Task: estimate the rev-vdW-DF2 result for WReS4 (space group P-6m2).
Answer: volume 18 Å^3/atom

Q: What does PBEsol+U give for zirconium titanate (space group No. 65) (+1% biaxial strain in the (001) plane)?
A: The calculated band gap E$_{g}$ is 2.4 eV.
As measured, unstrained ZrTiO4 (alloy, Pbcn) has a band gap of 3.65 eV (diffuse reflectance at room temperature).